Calculated properties

Calculations on BaSrGa4O8 (space group P-31m) with MACE-MPA-0 (machine-learned potential) yield an arithmetic mean of the Voigt and Reuss shear moduli of 35.65 GPa, an E_VRH of 94.10 GPa, an elastic stiffness constant C11 of 141.8 GPa, an elastic stiffness constant C12 of 85.46 GPa, an elastic stiffness constant C13 of 48.80 GPa and an elastic stiffness constant C33 of 138.6 GPa. With DFT (r2SCAN), we obtain for tetragonal W4Rh (space group #87) (in the W4Ag lattice) a density of electronic states g(E) within roughly 0.2 eV on either side of the Fermi level of 0.996 states/eV per atom, an orientationally averaged unscreened plasma frequency of 4.909 eV, a Drude ħω_p (ab-plane component) of 4.658 eV, a ħω_p,c of 5.375 eV, a ρ × λ (directional average) of 8.660 10⁻¹⁶ Ω m² and an ab-plane ρ × λ of 9.733 10⁻¹⁶ Ω m². With hybrid DFT (HSE06), we obtain for monoclinic SrCa4CdSe6 (space group #12) (remark: doubtful: it includes the strain energy of another functional's geometry) a ΔE_mix vs. C2/m SrCa5Se6 and C2/m SrCd5Se6 of 13.62 meV per atom. With r2SCAN+SOC, we obtain for tetragonal MoInZn2 (space group #123) an average volume per atom of 17.2 Å³ per atom. With optB86b-vdW, we obtain for tetragonal Ba3In2Zn (space group #123) (in the Ba3Mg2Zn lattice) a density of electronic states g(E) within roughly 0.2 eV on either side of the Fermi level of 0.891 states/eV per atom. When MgO (Fm-3m) at ambient pressure is measured, the thermal conductivity is 40 W/(m K) (ceramic, 298 K, approximate typical value, dense, fine-grained) and the thermal conductivity is 53 W/(m K) (300 K, time-domain thermoreflectance). When MgO (cubic, Fm-3m) at ambient pressure is measured, the thermal conductivity is 37.7 W/(m K) (311 K). With DFT (PBEsol), we obtain for h-BN-type MgO (external pressure of 8 GPa) a min. optical phonon freq. at Γ (imag. as negative) of 296.8 cm^-1, a mean phonon thermal conductivity κ_ph at a temperature of 300 K of 96.17 W/m·K, a κ_L (⊥ c, 300 K) of 67.09 W/m·K, a c-axis κ_lat at room temperature of 154.3 W/m·K and an isotropic average of the lattice thermal conductivity tensor at room temperature in the absence of isotopic disorder of 104.6 W/m·K. Calculations on tetragonal LuCo2Ge2 (space group #139) (+3% uniaxial strain parallel to [001]) with hybrid DFT (HSE06) (remark: without LO-TO splitting) yield a highest Γ-point phonon frequency of 324 cm^-1. As measured, unstrained ZnS (β, F-43m) has a band gap of 3.6 eV (0 K). Calculations on trigonal ZnS (space group #156) ([0001]–[1-100] shear strain: +3.6%) with hybrid DFT (HSE06) yield a theoretical band gap of 3.35 eV. With hybrid DFT (HSE06), we obtain for rhombohedral Rb2InBiI6 (space group #146) a Debye temperature derived from elastic moduli of 89.27 K. Calculations on hexagonal Sr2NiCuSb2 (space group #187) ((0001) biaxial strain, ε = +2.4%) with hybrid DFT (HSE06) yield a min. optical phonon freq. at Γ (imag. as negative) of 60.09 cm^-1. Calculations on rhombohedral ZnHfN2 (space group #166) with DFT (PBEsol) (remark: without LO-TO splitting) yield a highest Γ-point phonon frequency of 631 cm^-1. With optB88-vdW, we obtain for orthorhombic Si2CSn (space group #42) ((001) biaxial strain, ε = +1.2%) an average volume per atom of 19.8 Å³ per atom.